Simulation summary

HSE06 hybrid DFT predicts that a germanium substitutional on phosphorus (Ge_P) (site 1 of 2) in As1 Ga4 P2 Sb1 (P222_1, orthorhombic) (sublattice concentration 1/8) (remark: doubtful) has a calculated widest gap near the Fermi level of 0.496 eV and a net spin moment of the cell of 1 μB.

HSE06 hybrid DFT gives a sulfur substitutional on fluorine (S_F) in Cs2NaAlF6 (cesium sodium aluminum fluoride) (Fm-3m, cubic) (sublattice concentration 1/24) a calculated widest gap near the Fermi level of 4.202 eV, a calculated gap between filled and empty levels of 1.526 eV, a net spin moment of the cell of 1 μB and a largest spin moment on one atom of 0.526 μB.

HSE06 hybrid DFT predicts that a silver substitutional on zirconium (Ag_Zr) (8-fold site) in Ge1 O8 Zr3 (I-42m, tetragonal) (sublattice concentration 1/6) has a calculated widest gap near the Fermi level of 4.028 eV, a calculated gap between filled and empty levels of 0.479 eV, a net spin moment of the cell of 1 μB and a largest spin moment on one atom of 0.267 μB.

DFT-LDA gives Ge1 S1 Se3 Zr1 (Cmc2_1, orthorhombic) a calculated widest gap near the Fermi level of 0.516 eV and a calculated gap between filled and empty levels of 0.516 eV.

r2SCAN+D3(BJ) gives As5Te7I (P1) a calculated widest gap near the Fermi level of 0.388 eV and a calculated gap between filled and empty levels of 0.388 eV.

In experiments on undoped MgGeO3 (Pbca), the optical gap is 5.68 eV (polycrystal, 295 K, diffuse reflectance). DD-PBE0 gives a zinc substitutional on magnesium (Zn_Mg) in post-perovskite MgGeO3 (sublattice concentration 1/6) a calculated widest gap near the Fermi level of 5.572 eV and a calculated gap between filled and empty levels of 5.572 eV.

Experimentally, Ga0.75Al0.25As (alloy, F-43m) has a band gap of 1.81 eV (film, 300 K, direct, reflectivity). HSE06@PBE predicts that neutral antisite aluminum on the gallium sublattice (Al_Ga) (site 2 of 2) in ordered Ga0.75Al0.25As (Pmm2, orthorhombic) (supercell size: 32 atoms) has a calculated widest gap near the Fermi level of 1.557 eV and a calculated gap between filled and empty levels of 1.557 eV.

HSE06 hybrid DFT predicts that a neutral antimony-site vacancy (V_Sb) in O6 Sb1 Sc1 Zn2 (R3, rhombohedral) (supercell size: 40 atoms) has a calculated widest gap near the Fermi level of 2.109 eV, a calculated gap between filled and empty levels of 0.724 eV, a net spin moment of the cell of 5 μB and a largest spin moment on one atom of 0.801 μB.

DD-r2SCANH gives a dysprosium substitutional on scandium (Dy_Sc) in Sc2Ni2O7 (scandium nickel oxide) (Fd-3m, cubic) (sublattice concentration 1/8) a calculated widest gap near the Fermi level of 1.075 eV, a calculated gap between filled and empty levels of 0.405 eV, a net spin moment of the cell of 5 μB and a largest spin moment on one atom of 4.908 μB.

Measurements on GaAs (zincblende, F-43m) find a band gap of 1.42 eV (298 K). r2SCAN+D3(BJ) gives wurtzite GaAs (P63mc) a calculated widest gap near the Fermi level of 0.973 eV and a calculated gap between filled and empty levels of 0.973 eV.

HSE06+SOC predicts that a neutral aluminum-site vacancy (V_Al) in Na3AlAs2 (sodium aluminum arsenide) (Ibam, orthorhombic) (supercell size: 48 atoms) (remark: doubtful) has a calculated widest gap near the Fermi level of 0.442 eV.

Measurements on Cu2 S3 Si1 (Cc) find a band gap of 2.56 eV (powder). TPSSh predicts that Cu2 S3 Si1 (Cmc2_1, orthorhombic) has a calculated widest gap near the Fermi level of 2.174 eV and a calculated gap between filled and empty levels of 2.174 eV.

HSE06 hybrid DFT predicts that MnGa2S2Se2 (C2) has a calculated widest gap near the Fermi level of 2.791 eV, a calculated gap between filled and empty levels of 2.791 eV and a largest spin moment on one atom of 4.458 μB.

HLE17 gives Ca2 Cl2 Te1 (P-3m1, trigonal) a calculated widest gap near the Fermi level of 3.203 eV and a calculated gap between filled and empty levels of 3.203 eV.

r2SCAN meta-GGA gives a strontium substitutional on sodium (Sr_Na) in NaBeAs (sodium beryllium arsenide) (P6_3/mmc, hexagonal) (sublattice concentration 1/8) a calculated widest gap near the Fermi level of 1.314 eV and a calculated gap between filled and empty levels of 0.000 eV.

DD-RSH-CAM gives Be1 Cd3 S2 Te2 (R3m, rhombohedral) a calculated widest gap near the Fermi level of 1.303 eV and a calculated gap between filled and empty levels of 1.303 eV.

PBE0 predicts that Al2 Ga4 P3 Sb3 (Pm, monoclinic) has a calculated widest gap near the Fermi level of 1.133 eV and a calculated gap between filled and empty levels of 1.133 eV.

DFT (PBEsol) predicts that a selenium substitutional on oxygen (Se_O) (site 3 of 5) in triclinic CaGe2O5 (doped with 10% selenium) has a calculated widest gap near the Fermi level of 1.803 eV and a calculated gap between filled and empty levels of 1.803 eV.

HSE06 hybrid DFT gives a neutral Se vacancy (site 1 of 3) in Cs2GeSe4 (P-1) (28-atom cell) a calculated widest gap near the Fermi level of 2.430 eV and a calculated gap between filled and empty levels of 2.430 eV.

HSE06 hybrid DFT predicts that a gallium substitutional on aluminum (Ga_Al) in Al1 B4 In1 N6 (P3m1, trigonal) (sublattice concentration 1/4) has a calculated widest gap near the Fermi level of 1.177 eV and a calculated gap between filled and empty levels of 1.177 eV.

When undoped SrTiO3 (perovskite, I4/mcm) is measured, the band gap is 3.26 eV (single crystal, 3 K, optical absorption). r2SCAN+rVV10 gives a cobalt substitutional on titanium (Co_Ti) in tetragonal SrTiO3 (sublattice concentration 1/8) a calculated widest gap near the Fermi level of 1.125 eV and a calculated gap between filled and empty levels of 0.000 eV.

optB86b-vdW predicts that B2 Ca1 Ge1 O6 (R-3, rhombohedral) has a calculated widest gap near the Fermi level of 4.813 eV and a calculated gap between filled and empty levels of 4.813 eV.

In the lab, undoped ZnSnO3 (R-3) shows a band gap of 3.7 eV (powder, optical absorption). revPBE0 predicts that Re substituting for Zn in ilmenite-type ZnSnO3 (R-3) (1 in 8) (remark: doubtful) has a calculated widest gap near the Fermi level of 2.031 eV.

rVV10 predicts that an aluminum substitutional on germanium (Al_Ge) in Ge1 Pd1 Se3 (C2/m, monoclinic) (sublattice concentration 1/6) has a calculated widest gap near the Fermi level of 0.530 eV and a calculated gap between filled and empty levels of 0.000 eV.

In experiments on AgAlSe2 (I-42d), the band gap is 2.55 eV. B1WC gives chalcopyrite AgAlSe2 a calculated widest gap near the Fermi level of 2.187 eV and a calculated gap between filled and empty levels of 2.187 eV.

HSE06 hybrid DFT predicts that Cd3 Hg3 S5 Se1 (P1, triclinic) has a calculated widest gap near the Fermi level of 1.066 eV and a calculated gap between filled and empty levels of 1.066 eV.

In experiments on undoped CdTe (zincblende, F-43m), the band gap is 1.43 eV (298 K). HSE06 hybrid DFT predicts that a silicon substitutional on tellurium (Si_Te) in cubic CdTe (doped with 25% silicon) has a calculated widest gap near the Fermi level of 1.404 eV and a calculated gap between filled and empty levels of 0.000 eV.

optPBE-vdW gives a neutral iodine-site vacancy (V_I) (site 1 of 3) in ordered Na0.8Li0.2I (Immm, orthorhombic) (supercell size: 50 atoms) a calculated widest gap near the Fermi level of 2.895 eV and a calculated gap between filled and empty levels of 0.408 eV.

HSE06 hybrid DFT gives Cl1 Na1 O3 (P2_13, cubic) a calculated widest gap near the Fermi level of 7.518 eV and a calculated gap between filled and empty levels of 7.518 eV.

Measurements on undoped WO3 (P21/c) find a band gap of 2.68 eV (bulk). HSE06 hybrid DFT gives Cd substituting for W (site 2 of 2) in monoclinic WO3 (P21/c) (1 in 8) a calculated widest gap near the Fermi level of 1.431 eV, a calculated gap between filled and empty levels of 1.431 eV, a net spin moment of the cell of 4 μB and a largest spin moment on one atom of 1.125 μB.

BEEF-vdW predicts that a titanium substitutional on scandium (Ti_Sc) in ScAlO3 perovskite (sublattice concentration 1/8) has a calculated widest gap near the Fermi level of 3.300 eV and a calculated gap between filled and empty levels of 0.445 eV.

As measured, undoped CuAlSe2 (chalcopyrite, I-42d) has a band gap of 2.65 eV (110 K). HSE06 hybrid DFT predicts that a tantalum substitutional on copper (Ta_Cu) in chalcopyrite CuAlSe2 (I-42d, tetragonal) (sublattice concentration 1/8) has a calculated widest gap near the Fermi level of 0.826 eV, a calculated gap between filled and empty levels of 0.000 eV, a net spin moment of the cell of 3.999 μB and a largest spin moment on one atom of 1.928 μB.